{"formula": "Sc4Ta4Sn3Ge", "sg": "I4mm", "xc": "HSE06 hybrid DFT", "density of states within about 0.4 eV of the Fermi energy [states/eV per atom]": 0.609}
{"formula": "MgZnO2", "sg": "P3m1", "case": "4 + 4 superlattice", "xc": "DFT (PBEsol)", "average κL at 300 K [W/m-K]": 28.79, "lattice contribution to the thermal conductivity normal to the c axis at 300 K [W/m-K]": 36.80, "lattice thermal conductivity in the c direction at 300 K [W/m-K]": 12.76, "lattice thermal conductivity (κxx + κyy + κzz)/3 at 300 K with one isotope per element [W/m-K]": 31.27}
{"formula": "cubic Mg3ZrCu4", "sg": "Im-3m", "xc": "HSE06 hybrid DFT", "density of states within about 0.2 eV of the Fermi energy [states/eV per atom]": 0.647}
{"formula": "monoclinic GaAl3PAs3", "sg": "Cm", "xc": "HSE06 hybrid DFT", "theoretical VBM–CBM gap [eV]": 2.11}
{"formula": "tetragonal Ta3MnRh4", "sg": "I4/mmm", "xc": "r2SCAN+SOC", "density of states within about 0.2 eV of the Fermi energy [states/eV per atom]": 0.697, "max. atomic spin moment ms [μB]": 3.715, "maximum on-site orbital magnetic moment (absolute value) [μB]": 0.021}
{"formula": "orthorhombic CoNiAgIr", "sg": "Pmm2", "xc": "SevenNet-l3i5 (machine-learned potential)", "average volume per atom [Å³ per atom]": 13.7}
{"formula": "HfZr2BC", "sg": "C2/c", "xc": "optB88-vdW", "average volume per atom [Å³ per atom]": 16.2}
{"formula": "triclinic CaB2SiS6", "sg": "P1", "xc": "evGW0@r2SCAN", "theoretical min. direct gap [eV]": 4.545}
{"formula": "hexagonal SrCu2", "sg": "P6/mmm", "xc": "DFT (PBEsol)", "average volume per atom [Å³ per atom]": 21.2}
{"formula": "orthorhombic Mo2RhCo", "sg": "Pmmm", "case": "ε = +3.6% along [001], all other strain components zero", "xc": "HSE06 hybrid DFT", "remark": "without LO-TO splitting", "highest Γ-point phonon frequency [cm-1]": 222}
{"formula": "tetragonal bismuth oxyselenide (Bi2O2Se)", "sg": "I4/mmm", "lab value": "volume 18.49 Å³/atom (diffraction)", "xc": "r2SCAN meta-GGA", "average volume per atom [Å³ per atom]": 18.7}
{"formula": "tetragonal In2AlAsSb2", "sg": "I-4m2", "xc": "TASK", "theoretical VBM–CBM gap [eV]": 0.98}
{"formula": "trigonal MgBeZn4Te6", "sg": "P3m1", "xc": "revM06", "theoretical min. direct gap [eV]": 4.023}
{"formula": "orthorhombic BaMgSe2", "sg": "Cmcm", "case": "using the BaMgS2 cell parameters", "xc": "DFT (PBEsol)", "lowest optical phonon frequency at Γ (imaginary shown as negative) [cm-1]": -54.85}
{"formula": "hexagonal LaCd3Al2", "sg": "P6/mmm", "xc": "r2SCAN+SOC", "enthalpy of formation [eV per atom]": -0.19}
{"formula": "cubic Sc2AgGa", "sg": "Fm-3m", "xc": "MACE-MPA-0 (machine-learned potential)", "lowest optical phonon frequency at Γ (imaginary shown as negative) [cm-1]": 75.67}
{"formula": "InScB2N4", "sg": "I-42m", "xc": "r2SCAN+D3(BJ)", "static εr": 17.6}
{"formula": "rhombohedral KIrS2", "sg": "R3m", "xc": "SCAN", "me* [m₀]": 0.43}
{"formula": "cubic BaSrIrNiO6", "sg": "F-43m", "xc": "TPSS", "remark": "doubtful: it includes the strain energy of another functional's geometry", "enthalpy of formation [eV per atom]": -1.65}
{"formula": "orthorhombic ZrAgPdAu", "sg": "Pmmm", "xc": "PBEsol+DMFT", "largest local d moment surviving at long times in the paramagnet [μB]": 0.014, "maximum equal-time d-shell moment [μB]": 0.725, "quasiparticle mass enhancement factor m*/mb": 1.006}
{"formula": "tetragonal LaPdMnGe2", "sg": "I-4m2", "xc": "HSE06 hybrid DFT", "theoretical VBM–CBM gap [eV]": 0.00}
{"formula": "trigonal LaRuBiO6", "sg": "P312", "xc": "optB88-vdW", "remark": "doubtful: it includes the strain energy of another functional's geometry", "enthalpy of formation [eV per atom]": -1.98}
{"formula": "Ti2Mo2N3", "sg": "I4/mmm", "xc": "HSE06 hybrid DFT", "remark": "without LO-TO splitting", "highest Γ-point phonon frequency [cm-1]": 675}
{"formula": "tetragonal Ga2Se2Te", "sg": "I41md", "case": "(100)-plane biaxial strain: +4.5%", "lab value": "unstrained Ga2Se2Te (I41md): volume 28.26 Å³/atom (diffraction)", "xc": "PET-OMat-S (machine-learned potential)", "average volume per atom [Å³ per atom]": 32.5}
{"formula": "monoclinic Ni2CuAg5", "sg": "P2/m", "xc": "DFT (PBEsol)", "Poisson's ratio (Voigt–Reuss–Hill average)": 0.351, "isotropic aggregate VP [km/s]": 4.469, "isotropic aggregate VS [km/s]": 2.139, "Debye temperature from elastic wave velocities [K]": 293.8}
{"formula": "Pb2HfOS3", "sg": "Immm", "xc": "AM05", "lowest optical phonon frequency at Γ (imaginary shown as negative) [cm-1]": -117.6}
{"formula": "rhombohedral SrHfP2", "sg": "R-3m", "xc": "HSE06 hybrid DFT", "lowest optical phonon frequency at Γ (imaginary shown as negative) [cm-1]": 100.0}
{"formula": "AuCuF6", "sg": "R-3", "xc": "HSE06 hybrid DFT", "remark": "doubtful", "theoretical VBM–CBM gap [eV]": 0.56}
{"formula": "tetragonal Ta3In", "sg": "P4/mmm", "xc": "DFT (PBEsol)", "bulk modulus B [GPa]": 169}
{"formula": "tetragonal HfNb3Zn4", "sg": "I4/mmm", "xc": "SCAN", "density of states within about 0.2 eV of the Fermi energy [states/eV per atom]": 0.515}
{"formula": "tetragonal ScPdCuGe2", "sg": "I-4m2", "case": "(001)-plane biaxial strain: -3.6%", "xc": "HSE06 hybrid DFT", "theoretical VBM–CBM gap [eV]": 0.00}
{"formula": "rhombohedral InCu3O2", "sg": "R-3m", "case": "15 GPa", "xc": "HSE06 hybrid DFT", "density of states within about 0.2 eV of the Fermi energy [states/eV per atom]": 0.095}